Computed values

Sn4SbAs2 (space group Fmm2)
functional: BEEF-vdW
near-Fermi-level density of states (DOS, window half-width ≈ 0.4 eV): 0.349 states/eV per atom

carbon disulphide (space group R-3c)
functional: r2SCAN+D3(BJ)
average volume per atom: 26 Å³/atom

InSnO3 (space group P-31m)
functional: DFT (r2SCAN)
cell length a: 5.490 Å
lattice constant c: 6.592 Å
density: 5.434 g/cm^3
average nearest-neighbor distance: 2.021 Å
d_min(O–first shell): 1.985 Å
longest O–neighbour distance in the first coordination sphere: 2.166 Å

ZrSn2Te6 (space group P-3m1)
functional: SG4
theoretical VBM–CBM gap: 0.0 eV

α-YDS, under uniaxial strain of -0.5% in the [001] direction
functional: DFT (r2SCAN)
average volume per atom: 12 Å³/atom
lab value: unstrained Y2Si2O7 (P-1): volume 11.89 Å³/atom (diffraction)

luzonite Cu3AsS4, under biaxial strain of +2.4% in the (100) plane
functional: DFT (r2SCAN)
average volume per atom: 18 Å³/atom
lab value: unstrained Cu3AsS4 (Pmn21): volume 18.46 Å³/atom (diffraction)

Zr5Ru4In (space group P4/mmm)
functional: DFT-PBEsol
stiffness matrix element C44: 69.78 GPa
polycrystalline Poisson's ratio ν (Hill average): 0.315
longitudinal sound velocity v_l (polycrystalline): 5.260 km/s
transverse sound velocity v_t of the polycrystalline aggregate: 2.734 km/s
Debye temperature derived from elastic moduli: 348.7 K

CrIrTe (space group Cmcm)
functional: r2SCAN+rVV10
reflectance at 589 nm: 55.31 %
real refractive index (589 nm): 4.906
extinction coefficient at 589 nm: 3.006
real refractive index (193 nm): 1.543
extinction coefficient at 193 nm: 1.896

Y4Si5Ge3 (space group C2)
functional: DFT (r2SCAN)
E_form: -0.6 eV per atom

Cu2ZnGeTe4 (space group C2)
functional: DFT-PBEsol
average volume per atom: 27 Å³/atom

MgAg2TeSe4 (space group Imma), ordered Imma structure with 62% unlike-atom pairs
functional: DFT (r2SCAN)
E_form: -0.4 eV per atom

C10H8Br2Cl2N2Pd (space group P-1), P = 2 GPa
functional: r2SCAN+D3(BJ)-ATM
remark: doubtful
direction-averaged hole mass m_h (harmonic mean): 3.252 m₀

C12H16Cl4N2O6Pt (space group P-1)
functional: HSE06+D3(BJ)
lowest zone-center optical phonon frequency (negative if imaginary): 41.09 1/cm

TaCo4Cu (space group F-43m), under biaxial strain of +4.5% in the (001) plane, other dimensions fixed
functional: DFT (LDA)
remark: doubtful
net magnetic moment μ: 0.6 μ_B/atom

Be2Zn3S5 (space group R3m), -1.2% uniaxial strain along [0001]
functional: DFT-PBEsol
average volume per atom: 17 Å³/atom

NaAu3ZrTe4 (space group Imm2)
functional: DFT-PBEsol
E_form: -0.4 eV per atom

YV2Al4 (space group I4/mmm)
functional: MACE-MPA-0 (machine-learned potential)
Hill shear modulus: 69.08 GPa
Young's modulus (Voigt–Reuss–Hill average): 169.5 GPa
stiffness matrix element C11: 178.7 GPa
stiffness matrix element C12: 87.97 GPa
stiffness matrix element C13: 47.67 GPa
stiffness matrix element C33: 208.1 GPa

Mo3S3SeTe2 (space group Cm)
functional: r2SCAN+D3(BJ)
average volume per atom: 21 Å³/atom

RbCoO6Br (space group P312)
functional: DFT (r2SCAN)
net magnetic moment μ: 0.1 μ_B/atom

MgYNO (space group Pca21)
functional: DFT-PBEsol
average volume per atom: 13 Å³/atom

InGa4AlP6 (space group Pmm2)
functional: hybrid DFT (HSE06)
E_form: -0.5 eV per atom

H2MnO2 (space group C2/m), under biaxial strain of -3% in the (001) plane
functional: r2SCAN+rVV10
theoretical VBM–CBM gap: 1.6 eV

lithium gallium oxide (space group R-3m)
functional: MS2
theoretical lowest direct bandgap: 3.108 eV
lab value: LiGaO2 (Pna21): band gap 5.6 eV (powder, optical band gap)

Cd2Zn4S5Te (space group P3), -1.5% biaxial strain in the (0001) plane
functional: Stillinger-Weber (force field)
strain energy: 5.137 meV per atom
⟨σ_∥⟩ (tension positive): -2.474 GPa